Calculated properties

| Compound | Symmetry | Case | Functional | Remark | Result | experimental value |
|---|---|---|---|---|---|---|
| tin ditelluride (SnTe2) | No. 227 | - | LDA | - | density of electronic states g(E) within roughly 0.4 eV on either side of the Fermi level 0.655 states/eV per atom | - |
| velikite (Cu2HgSnS4) | - | -1% biaxial strain in the (001) plane | r²SCAN | - | average volume per atom 21.2 Å³/atom | - |
| HfZr3P4 | P-3m1 | P-3m1 order with 20% unlike pairs | GGA-PBEsol | - | enthalpy of formation -1.46 eV atom⁻¹ | - |
| plutonium disilicide (PuSi2) | No. 65 | - | PBEsol+SOC | - | net magnetization 0.00 μ_B/atom | - |
| RuCuZn2 | No. 166 | - | TPSS | - | density of electronic states g(E) within roughly 0.2 eV on either side of the Fermi level 0.542 states/eV per atom; ⟨vF⟩ 4.700 10⁵ m/s | - |
| Ga7N5P2 | No. 119 | +2% uniaxial strain along [001] | r²SCAN | - | mean transverse normal strain -0.643 % | - |
| Pd2Si | P-62m | +1% biaxial strain in the (10-10) plane | HISS | - | density of electronic states g(E) within roughly 0.2 eV on either side of the Fermi level 0.155 states/eV per atom; E_strain 1.409 meV/atom; mean biaxial stress (tension positive) 1.603 GPa | - |
| Ti4CrN4 | No. 87 | +3.6% biaxial strain in the (001) plane, other dimensions held | GGA-PBEsol | - | net magnetization 0.14 μ_B/atom | - |
| SrAgAl | P-62m | - | r²SCAN | - | enthalpy of formation -0.25 eV atom⁻¹ | - |
| Hf2PtS6 | No. 148 | - | TASK | doubtful | electron effective mass m* 1.42 m_e | - |
| InCoGaF6 | No. 5 | - | rMS-RPBEl | - | net magnetization 0.33 μ_B/atom | - |
| Sc2MnTeO8 | No. 65 | spins alternating (110) planes | r²SCAN | - | largest local spin magnetic moment μ_spin 2.872 μB; median optical transition energy E_med 6.455 eV; total energy relative to the ferromagnetically initialized calculation -2.86 meV per Mn atom | - |
| PtCoNi2Al4 | No. 38 | - | r²SCAN | - | net magnetization 0.13 μ_B/atom | - |
| V6Ga2C | I4/mmm | +1.5% biaxial strain in the (100) plane, other dimensions held | r²SCAN | - | density of electronic states g(E) within roughly 0.2 eV on either side of the Fermi level 0.774 states/eV per atom; E_strain 5.901 meV/atom; mean biaxial stress (tension positive) 5.228 GPa | - |
| indium mononitride (InN) | - | +1.5% biaxial strain in the (0001) plane | GGA-PBEsol | - | E_strain 5.050 meV/atom; mean biaxial stress (tension positive) 3.571 GPa | - |
| RaPbCl6 | R-3 | - | HSE | - | average volume per atom 29.1 Å³/atom | - |
| Pt3Ag | No. 25 | - | HISS | - | density of electronic states g(E) within roughly 0.2 eV on either side of the Fermi level 0.629 states/eV per atom; ⟨vF⟩ 5.075 10⁵ m/s | - |
| dicopper oxide (Cu2O) | No. 227 | - | r²SCAN | - | average volume per atom 24.5 Å³/atom | Cu2O (Pn-3m): volume = 12.97 Å³/atom (diffraction) |
| MoW3S7Te | No. 156 | - | r2SCAN+D3(BJ) | - | electron effective mass m* 0.42 m_e | - |
| Mo3Co2NiSi3 | No. 156 | +2% uniaxial strain along [1-100] | mBEEF | - | density of electronic states g(E) within roughly 0.2 eV on either side of the Fermi level 0.534 states/eV per atom | - |
| HfVSeTe3 | No. 6 | - | EV93 | - | density of electronic states g(E) within roughly 0.2 eV on either side of the Fermi level 0.421 states/eV per atom; spin polarization near EF 59.04 %; largest local spin magnetic moment μ_spin 1.567 μB | - |
| Zr4NiIn | No. 124 | at 6 GPa | LAK | - | density of electronic states g(E) within roughly 0.4 eV on either side of the Fermi level 1.227 states/eV per atom | - |
| Ti2FeIr2PdZnGa | No. 24 | -1.2% uniaxial strain along [100] | GGA-PBEsol | - | distance from zinc to the furthest atom in its first coordination sphere 3.391 angstrom; mean transverse normal strain 0.416 % | - |
| LiCuAg3Zn4 | Imm2 | +1.5% biaxial strain in the (010) plane | r2SCAN+SOC | - | density of electronic states g(E) within roughly 0.2 eV on either side of the Fermi level 0.256 states/eV per atom | - |